Calculated properties

rSCAN predicts that C3Si [Pmma] (+4.5% biaxial strain in the (001) plane, other dimensions held) has a calculated min. direct gap of 1.020 eV.
r²SCANh gives β-BeO (-3% axial strain in the [100] direction) a calculated min. direct gap of 9.156 eV. Measurements on unstrained BeO (P63mc) find a band gap of 10.6 eV.
PBEsol predicts that BiAg₂SbO₄ [C2] has a calculated min. direct gap of 0.822 eV.
HSE06 gives AgAuCl₆ [P312] (1.5 GPa) a calculated min. direct gap of 1.218 eV.
HSE06+D3 gives Pt₃Zr₂S₅Se₅ [P3m1] a calculated min. direct gap of 1.394 eV.
SCAN predicts that ZrMgS₂ [P6₃/mmc] (with the lattice vectors of MgZrSe₂) has a calculated min. direct gap of 0.993 eV.
rVV10 gives C₂₆H₁₈Se₂ [P1̄] (4 GPa) a calculated min. direct gap of 1.680 eV.
r2SCAN predicts that Sc2AlBN4 [Pm] (on the lattice of Ga2AlBN4) has a calculated min. direct gap of 2.854 eV.
HSE06 gives AgLiC₂ [P6̄m2] a calculated min. direct gap of 3.439 eV and a hole conductivity effective mass (directional harmonic mean) of 1.247 mₑ.
EV93 predicts that Zn₂HgCdS₄ [I4̄2m] has a calculated min. direct gap of 1.609 eV.
LDA predicts that MgSe [I-43m] has a calculated min. direct gap of 2.840 eV. Experiment gives MgSe (zincblende, F-43m) a band gap of 4.0 eV.
HSE06 gives HgCs₂Se₂ [C2/m] a calculated min. direct gap of 2.586 eV. Experimentally, HgCs2Se2 (Pbam) has an optical gap of 2.9 eV (powder, diffuse reflectance onset).
r2SCAN gives CO₂ [R3̄c] (1 GPa) a calculated min. direct gap of 7.413 eV.
HSE06 gives GeSnSTe [R3m] (under +3.6% shear between [112̄0] and [0001]) a calculated min. direct gap of 0.549 eV, a total energy per atom referenced to zero strain of 2.558 meV atom⁻¹ and a σ_shear of 1.104 GPa.
rev-vdW-DF2 predicts that La2GeCl2 [R-3m] (+1.6% biaxial strain in the (0001) plane) has a calculated min. direct gap of 0.559 eV.
LDA predicts that Sn₃TiS₈ [R3̄m] (+1% isotropic strain within the (112̄0) plane) has a calculated min. direct gap of 0.349 eV.